Simulation summary

high-temperature LaIr2Si2, uniaxial strain ∥ [001]: +2%, transverse dimensions constant by optB88-vdW (remark: doubtful) -> mean density of states in a window of roughly ±0.2 eV centred on E_F 0.613 states/eV per atom
Ni2InSn in Fm-3m, -1% biaxial strain in the (001) plane by SCAN -> calculated energy band gap 0.00 eV
PbGeCTe, 2D form by DFT-LDA (remark: doubtful) -> workfunction 3.60 eV
trigonal Hf2SSe3 in P3m1, +1.2% strain applied along the [11-20] axis by PBE+D3(BJ) -> direction-averaged hole mass m_h (harmonic mean) 0.250 m₀, elastic strain energy 1.188 meV atom⁻¹, stress along the uniaxial loading direction (positive for tension) 1.387 GPa
rhombohedral PdAu in R-3m, (0001) biaxial strain, ε = +1% by GGA-PBEsol -> a-axis lattice constant 2.861 Å, unit-cell edge length c 13.62 Å, ρ_calc 15.66 g cm⁻³, average nearest-neighbor distance ⟨d_NN⟩ 2.807 Å, distance from gold to the closest atom in its first coordination shell 2.807 Å, maximum distance from Au to its first-shell neighbors 2.861 Å
cubic AlF3 (aluminium fluoride) in Pm-3m, +3% strain applied along the [001] axis by GW (G0W0@LDA) -> calculated energy band gap 12.20 eV [experiment: unstrained AlF3 (R-3c): band gap = 11.0 eV (approximate value)]
monoclinic K2PbGeO4 in C2 by SevenNet-0+D3(BJ) (machine-learned potential) -> frequency of the lowest Γ-point optical mode (negative values denote imaginary frequencies) 52.91 1/cm
W4VN5 in I4/m, at 3 GPa by GGA-PBEsol -> average volume per atom 9.8 Å^3/atom
wurtzite BP in P63mc by GW (G0W0@PBE) -> calculated energy band gap 1.77 eV [experiment: BP (F-43m): band gap = 2.0 eV (298 K)]
monoclinic SnSi3CGe3 in Pm, (001) biaxial strain, ε = +2% by r²SCAN -> a-axis lattice constant 6.757 Å, lattice constant b 3.856 Å, unit-cell edge length c 6.685 Å, ρ_calc 4.388 g cm⁻³, average nearest-neighbor distance ⟨d_NN⟩ 2.224 Å, distance from tin to the closest atom in its first coordination shell 2.263 Å
monoclinic In2Al3As5 in C2 by r²SCAN -> direction-averaged hole mass m_h (harmonic mean) 0.190 m₀
InP (indium phosphide), uniaxial strain ∥ [001]: +2.4%, transverse dimensions constant by GW (G0W0@PBE) -> calculated energy band gap 0.97 eV [experiment: unstrained InP (F-43m): band gap = 1.3 eV (300 K)]
PbSiGe2 in P-4m2 by GGA-PBE -> average volume per atom 27.2 Å^3/atom
Cu3PS3 in R3c by GGA-PBEsol -> direction-averaged hole mass m_h (harmonic mean) 0.553 m₀
tetragonal LaCo2As2 in I4/mmm, (001) biaxial strain, ε = +1.5% by DFT-LDA -> net spin moment 0.30 μ_B/atom [experiment: LaCo2As2 (I4/mmm): net moment = 0.176 μB/atom (with 1.98 Co atoms per formula unit, at 10 K, from the magnetisation in a field, on a polycrystal)]
monoclinic Mo4Se7Te in Cm by r²SCAN+D3(BJ) -> formation energy -0.69 eV per atom